Computed values

hybrid DFT (HSE06) predicts that NbTiHfC3 (space group I4mm) has a volume of 11.2 Å³/atom.

PET-OMat-S (machine-learned potential) predicts that BaSrLaCa3 (space group I4/mmm) has a volume of 46.1 Å³/atom.

MACE-MPA-0 (machine-learned potential) predicts that IrTlCs2Cl6 (space group Fm-3m) has a volume of 33.5 Å³/atom.

hybrid DFT (HSE06) predicts that ZnSrSbH (space group P3m1) has a volume of 21.6 Å³/atom.

DFT (r2SCAN) gives WYO4 (space group Cmmm) (-3% isotropic strain within the (001) plane) a volume of 12.5 Å³/atom.

DFT-PBEsol predicts that SnOsNbLi (space group F-43m) has a volume of 15.6 Å³/atom.

GFN1-xTB (tight binding) gives ordered Ga0.5Al0.5As0.75Sb0.25 (space group C2) (-1% isotropic strain within the (001) plane) a volume of 23.6 Å³/atom.

DFT-PBEsol gives SnRh2Y (space group I4/mmm) a volume of 17.6 Å³/atom.

r2SCAN+rVV10 predicts that Hf2AlN MAX phase (space group P63/mmc) has a volume of 15.5 Å³/atom.

SevenNet-0 (machine-learned potential) gives PtCaH4 (space group Immm) (remark: doubtful: it relaxed to a cell whose proportions differ from the given one's by over 8%) a volume of 11.2 Å³/atom.

vdW-DF2 gives BaAgZn2Ga (space group Imm2) (at 4 GPa) a volume of 23.9 Å³/atom.

DFT (r2SCAN) predicts that BaSrCrTaO6 (space group F-43m) (remark: not the ground state) has a volume of 12.7 Å³/atom.

DFT (r2SCAN) gives GaNb2C (space group R3m) a volume of 14.4 Å³/atom.

DFT-PBEsol predicts that SnRb2H6 (space group Fm-3m) has a volume of 16.5 Å³/atom.

rev-vdW-DF2 gives rock-salt InSe (space group Fm-3m) (+2% uniaxial strain along [001]) a volume of 25.6 Å³/atom.

DFT (r2SCAN) predicts that Rb3LuBrCl5 (space group P1) has a volume of 35.2 Å³/atom.

DFT-PBEsol gives Al2GeS (space group I-42d) a volume of 21.8 Å³/atom.

DFT-PBEsol gives Sc3InAl2N6 (space group P-3m1) a volume of 10.4 Å³/atom.

HSEsol predicts that Cu3V (space group Fm-3m) has a volume of 11.7 Å³/atom.

mBEEF predicts that VWRhPt (space group Pmmm) has a volume of 13.9 Å³/atom.

DFT (r2SCAN) predicts that MgCaSe2 (space group P4/mmm) (-1% isotropic strain within the (100) plane) has a volume of 23.2 Å³/atom.

DFT (r2SCAN) gives GaAl4N5 (space group I-4) a volume of 10.6 Å³/atom.

DFT (r2SCAN) gives VCsOBr4 (space group C2) a volume of 32.2 Å³/atom.

DFT-PBEsol predicts that Mo2TaSi2C5 (space group P3m1) has a volume of 11.9 Å³/atom.

HSEsol gives MnCa3C4 (space group C2/m) a volume of 15.6 Å³/atom.

HISS gives TiMoC (space group R-3m) a volume of 12.3 Å³/atom.

DFT-PBEsol predicts that ZrGaSe (space group P4/nmm) has a volume of 18.7 Å³/atom.

DFT-PBEsol gives CoFeTiSi (space group F-43m) (+1.5% isotropic strain within the (001) plane) a volume of 11.4 Å³/atom.

DFT-PBEsol predicts that Ru2LaSi2N (space group I4/mmm) has a volume of 15.8 Å³/atom.

DFT-PBEsol gives B7NP6 (space group I-4m2) a volume of 10.7 Å³/atom.

hybrid DFT (HSE06) gives In3Pd2Cu (space group P-3m1) a volume of 17.3 Å³/atom.

DFT (LDA) gives ScGa3 (space group Fm-3m) a volume of 17.3 Å³/atom. Measurements on ScGa3 (Pm-3m) find a volume of 17.17 Å³/atom (diffraction).